Calculated properties

Fe₂Pd₈Ni [C2/m] was studied in EAM (force field), where its volume equals 13.9 Å³ per atom. HfZr2Pt4Bi4 [Ama2] was studied in DFT (r2SCAN), where its volume equals 24.6 Å³ per atom. RuCo₃Ag [R3m] (at 4 GPa) was studied in DFT (r2SCAN), where its volume equals 12.7 Å³ per atom. GeBiSbSe₄ [Pm] (Pm order with 56% unlike pairs) was studied in r²SCAN+rVV10, where its volume equals 26.7 Å³ per atom. Pb2MgSnTe4 [R3m] was studied in DFT (PBEsol), where its volume equals 31.0 Å³ per atom. Zr₄Ti₄Ag₃Au [I4mm] was studied in hybrid DFT (HSE06), where its volume equals 19.1 Å³ per atom. tetragonal bilayer strontium ruthenate (-2.4% biaxial strain in the (001) plane) was studied in MACE-MPA-0 (machine-learned potential), where its volume equals 13.2 Å³ per atom. Measurements on unstrained Sr3Ru2O7 (I4/mmm) find a volume of 12.96 Å³/atom (diffraction). Within DFT (r2SCAN), Rh₃ReAs₄ [Pm] (-2% biaxial strain in the (001) plane) is found to have a volume of 15.4 Å³ per atom.